Computed values

## FeTi6SbO16 in C2/m
r²SCAN+U results
calculated E_g^SOC: 2.30 eV

## Sr₈Zr₃TiGe₄O₂₄ in Pm3̄m, cubic
PBE0 results
calculated E_g^SOC: 5.60 eV
ρ: 5.81 g/cm3
energy above the convex hull of competing phases: 31 meV/atom

## Ca₃HgTi₄O₁₂ in P2₁/m, monoclinic
r²SCANh results
calculated E_g^SOC: 3.53 eV
ρ: 5.26 g/cm3
energy above the convex hull of competing phases: 18 meV/atom

## Li₇Nb₇WO₂₄ in R3, rhombohedral
r²SCANh results
calculated E_g^SOC: 5.06 eV
ρ: 4.70 g/cm3
energy above the convex hull of competing phases: 45 meV/atom

## LaMg₃Sb₅Se₆S₆ in Cm, monoclinic
hybrid DFT (HSE06) results
calculated E_g^SOC: 2.04 eV

## TlScZr₃Ti₄O₁₆ in P1, triclinic
r²SCANh results
calculated E_g^SOC: 4.87 eV
ρ: 3.94 g/cm3
energy above the convex hull of competing phases: 103 meV/atom

## Sn₃TeSe₂ in Pnma, orthorhombic, temperature: 600, carriers: electrons, doping: 19
r²SCAN's bands with HSE06's correction to the gap (with spin-orbit coupling) results
calculated E_g^SOC: 0.70 eV

## Ba₂PbTi₄SnO₁₂ in Pmm2, orthorhombic
hybrid DFT (HSE06) results
calculated E_g^SOC: 2.74 eV

## YMg₃Sb₅Se₆S₆ in Cm, monoclinic
r²SCANh results
calculated E_g^SOC: 2.08 eV
ρ: 4.25 g/cm3
energy above the convex hull of competing phases: 46 meV/atom

## Ag3Ir5S9 in P-31m
hybrid DFT (HSE06) results
calculated E_g^SOC: 1.80 eV
ρ: 8.13 g/cm3
energy above the convex hull of competing phases: 49 meV/atom

## Cs₆PdTa₄F₂₈ in P1̄, triclinic
hybrid DFT (HSE06) results
calculated E_g^SOC: 4.26 eV

## α-B2O3 in P3121
derived from HSE06 and from r²SCAN's bands fitted to HSE06's (with spin-orbit coupling) results
calculated E_g^SOC: 8.45 eV
observed: band gap 9.0 eV (α, hexagonal)

## ZnSb₂ in P4₁2₁2, tetragonal, temperature: 600, carriers: electrons, doping: 19
r²SCAN's bands with HSE06's correction to the gap (with spin-orbit coupling) results
calculated E_g^SOC: 1.27 eV

## Ba₂ZnTeO₆ in Fm3̄m, cubic, temperature: 300, bands: hse06, carriers: electrons, doping: 19
derived from HSE06 and from r²SCAN's bands fitted to HSE06's (with spin-orbit coupling) results
calculated E_g^SOC: 2.75 eV
observed: Ba2ZnTeO6 (12-layer polytype, R-3m): band gap 3.52 eV (powder, UV-visible absorption)

## Rb₄LiSn₈TeBr₁₉ in P1, triclinic
HSEsol results
calculated E_g^SOC: 2.57 eV
energy above the convex hull of competing phases: 24 meV/atom

## SmY₂Ta₃O₁₂ in P2/c, monoclinic
hybrid DFT (HSE06) results
remark: 4f levels left out
calculated E_g^SOC: 5.62 eV

## Ba₈ZrTi₇O₂₄ in I4mm, tetragonal
r²SCANh results
calculated E_g^SOC: 3.11 eV
ρ: 6.05 g/cm3
energy above the convex hull of competing phases: 5 meV/atom

## Mg₃₀CdZnO₃₂ in P4/mmm, tetragonal
hybrid DFT (HSE06) results
calculated E_g^SOC: 5.73 eV

## Lu2Cu6ScIn3O12 in P-31m
r²SCANh results
calculated E_g^SOC: 1.79 eV
ρ: 6.63 g/cm3
energy above the convex hull of competing phases: 13 meV/atom

## schafarzikite-type zinc antimonite, temperature: 900, carriers: holes, doping: 19
r²SCAN's bands with HSE06's correction to the gap (with spin-orbit coupling) results
calculated E_g^SOC: 3.64 eV

## wurtzite beryllium telluride, temperature: 300, bands: hse06, carriers: holes, doping: 19
derived from HSE06 and from r²SCAN's bands fitted to HSE06's (with spin-orbit coupling) results
calculated E_g^SOC: 2.60 eV
observed: BeTe (zinc blende, F-43m): band gap 2.8 eV (300 K, indirect, optical reflection)

## CuAgP₄ in P2₁, monoclinic, temperature: 600, carriers: holes, doping: 19
r²SCAN's bands with HSE06's correction to the gap (with spin-orbit coupling) results
calculated E_g^SOC: 1.46 eV

## PbBi₂ThSi₃O₁₂ in P2₁3, cubic
hybrid DFT (HSE06) results
calculated E_g^SOC: 5.07 eV

## TiGe₇O₁₆ in Fmmm, orthorhombic
hybrid DFT (HSE06) results
calculated E_g^SOC: 3.75 eV